Calculated properties

When YInGa2N4 (#82) (-2.4% biaxial strain in the (001) plane) is calculated with HSE06, the calculated band gap is 2.59 eV.
We ran HISS on TiCoPtAl (#22) and found that its calculated band gap is 0.00 eV.
We ran r2SCAN on CsAuF6 (#148) and found that its calculated band gap is 2.95 eV.
When SnH3Cl (#36) (at 4 GPa) is calculated with DD-r2SCANH, the calculated band gap is 6.67 eV.
When InTe (#160) is calculated with r2SCAN+D3(BJ), the calculated band gap is 0.77 eV. Experimentally, InTe (I4/mcm) has a band gap of 0.22 eV (polycrystal, optical absorption).
When MgCd2SeTe2 (#8) (at 4 GPa) is calculated with HSE06, the calculated band gap is 2.17 eV.
When Mg2CdHg4S7 (#160) (+1.5% biaxial strain in the (0001) plane) is calculated with optB86b-vdW (remark: doubtful: the gap is so narrow that the bands may be crossed or inverted), the calculated band gap is 0.14 eV.
We ran HSE06 on Zn3CdSn8 (#221) and found that its calculated band gap is 0.00 eV.
When Zr3Ru3Ir3Al2In (#44) is calculated with optB86b-vdW, the calculated band gap is 0.00 eV.
When HfGe3O8 (#12) is calculated with HSE06, the calculated band gap is 3.96 eV.
We ran MS-B86bl on Mn (R-3m) (+1% biaxial strain in the (0001) plane) and found that its calculated band gap is 0.00 eV. As measured, unstrained Mn (phase not stated) has a band gap of 0 eV (a metal, no gap).
When YGa (#63) is calculated with r2SCAN+rVV10, the calculated band gap is 0.00 eV.